Within PET-OMAD-S+D3(BJ) (machine-learned potential), Sb2SeTe2 (space group C2/m) ((001) biaxial strain, ε = +1.5%) is found to have a mean atomic volume of 28 Å³/atom. In the lab, unstrained Sb2SeTe2 (R-3m) shows a volume of 30.32 Å³/atom (302 K, diffraction).
Within PBEsol, Mo (space group Im-3m) is found to have a ρ_calc of 10.38 g/cc, an average nearest-neighbour interatomic distance of 2.712 Å, a cell length a of 3.131 Å and an average nearest-neighbor distance at the 8-coordinate Mo site of 2.712 Å. Experiment gives it a density of 10.2 g/cm³ (bcc, 298 K) and a = 3.147 Å (body-centred cubic).
Within LDA, PbSe (space group I4/mmm) is found to have a mean atomic volume of 27 Å³/atom. In the lab, PbSe (Fm-3m) shows a volume of 28.67 Å³/atom (298 K, diffraction).
SnGeSi10 (space group Cm) was studied in GFN1-xTB (tight binding) (remark: doubtful: the gap is so narrow that the bands may be inverted), where its reciprocal of the direction-averaged inverse hole effective mass equals 0.230 m₀.
Within GLLB-SC, a two-dimensional (2D) nanosheet of ScBCO is found to have a CBM effective mass of 0.68 m₀.
Within PBEsol, MgV2O6 (space group C2/m) (+1.6% uniaxial strain along [100], other dimensions held) (remark: doubtful) is found to have a CBM effective mass of 2.76 m₀.
Li3Ti8O16 (space group P-4m2) was studied in optB88-vdW, where its electronic density of states near the Fermi level (within about 0.4 eV) equals 0.291 states/eV per atom.
In2GaAlN4 (space group Pm) was studied in PBE+D3(BJ) (remark: doubtful: it includes the strain energy of another functional's geometry), where its ΔHf equals -0.5 eV atom⁻¹.
AgCuCl2 (space group R3m) was studied in GFN1-xTB (tight binding) (remark: without LO-TO splitting), where its ω_max(Γ) equals 260 cm⁻¹.
YGaAl2N4 (space group C2/m) was studied in LDA, where its CBM effective mass equals 0.43 m₀.
Hf2Zr2CN3 (space group Imm2) ((010) biaxial strain, ε = +1%) was studied in PBEsol, where its maximum distance from C to its first-shell neighbors equals 2.297 Å and its strain component in the direction normal to (010) equals -0.349 %.
In3PAs2 (space group P3m1) (P3m1 ordered phase, 33% dissimilar pairs) was studied in PET-OMat-S (machine-learned potential), where its ΔE vs. P63mc order equals -0.028 meV per atom.
Within LAK, RuNi2Ge6 (space group P-3m1) is found to have a theoretical band gap of 0.0 eV.
ScCu2InO4 (space group C2/m) was studied in B3LYP+D3(BJ)-ATM, where its theoretical band gap equals 3.0 eV.
rock-salt TiN (space group Fm-3m) (under uniaxial strain of -1.2% in the [111] direction) was studied in SevenNet-0 (machine-learned potential), where its E_strain equals 1.102 meV per atom and its uniaxial stress σ (positive in tension) equals -3.037 GPa.
Within PBEsol, SnZn3Hf4O12 (space group Im-3) is found to have a CBM effective mass of 0.83 m₀.
Within MS2, WMoC (space group P3m1) (under uniaxial strain of -1.5% in the [1-100] direction) is found to have an electronic density of states near the Fermi level (within about 0.2 eV) of 0.468 states/eV per atom and a mean Fermi velocity ⟨vF⟩ of 6.604 10⁵ m/s.
Within PBEsol, HfSiO4 (space group P21) is found to have a ρ_calc of 7.628 g/cc, an average nearest-neighbour interatomic distance of 1.786 Å, a cell length a of 4.996 Å, a unit-cell edge length b of 4.761 Å, a lattice parameter c of 4.996 Å and an interaxial angle β in the conventional cell of 97.54 degrees. In the lab, HfSiO4 (tetragonal, I41/amd) shows a density of 7 g/cm³ (298 K).
B6N5P (space group Cm) ((001) biaxial strain, ε = -2.4%) was studied in GFN1-xTB (tight binding) (remark: doubtful), where its reciprocal of the direction-averaged inverse hole effective mass equals 0.577 m₀.
Within vdW-DF-C09, LiBiPb2O6 (space group R3) (-1% biaxial strain in the (0001) plane) is found to have a theoretical band gap of 0.7 eV.
Within PBE, η-carbide Nb4Ni2C is found to have a highest spin moment of any atom of 0.000 μB.
Within WC, Sc5AlN6 (space group P31m) (remark: doubtful: it includes the strain energy of another functional's geometry) is found to have a ΔHf of -2.0 eV atom⁻¹.
TiTa2V5C4 (space group P3m1) was studied in PBE, where its electronic density of states near the Fermi level (within about 0.4 eV) equals 0.631 states/eV per atom.
Within r2SCAN, MgLaCrO4 (space group P4/nmm) is found to have a highest spin moment of any atom of 2.800 μB.
InNaO (space group P4/mmm) ((001) biaxial strain, ε = +0.5%) was studied in PBEsol, where its mean atomic volume equals 17 Å³/atom.
Cs2CuBiF6 (space group P4/mmm) was studied in PET-MAD-S 1.6 (machine-learned potential) (remark: without LO-TO splitting), where its ω_max(Γ) equals 378 cm⁻¹.
CuScW2O8 (space group P2) was studied in PBEsol (remark: doubtful), where its reciprocal of the direction-averaged inverse hole effective mass equals 2.151 m₀.
Within PET-OMat-S (machine-learned potential), Mg4SiGe3 (space group Amm2) is found to have a mean atomic volume of 19 Å³/atom.
Within r2SCAN, hexagonal-diamond Ge (space group P63/mmc) is found to have a mean atomic volume of 23 Å³/atom. Experiment gives Ge (Fd-3m) a volume of 22.63 Å³/atom (diffraction).
CuAu-ordered GaAlN2 (space group P-4m2) (-3% [001] uniaxial strain, lateral dimensions fixed) was studied in revPBE+D3(BJ), where its E_strain equals 8.405 meV per atom and its uniaxial stress σ (positive in tension) equals -8.345 GPa.
Within PBEsol+U, BaSrMn2O6 (space group P-6m2) (no spin) (remark: doubtful: it includes the strain energy of another functional's geometry) is found to have an energy referenced to the solution from a ferromagnetic initial guess of 2145 meV per Mn atom.
Bi4S3Te3 (space group R3m) (under uniaxial strain of -1% in the [1-100] direction) was studied in PBE+D3(BJ), where its cell length a equals 4.159 Å, its lattice parameter c equals 57.88 Å, its ρ_calc equals 7.508 g/cc, its average nearest-neighbour interatomic distance equals 2.946 Å, its shortest Te–neighbor distance in the first coordination shell equals 3.013 Å and its maximum distance from Te to its first-shell neighbors equals 3.031 Å.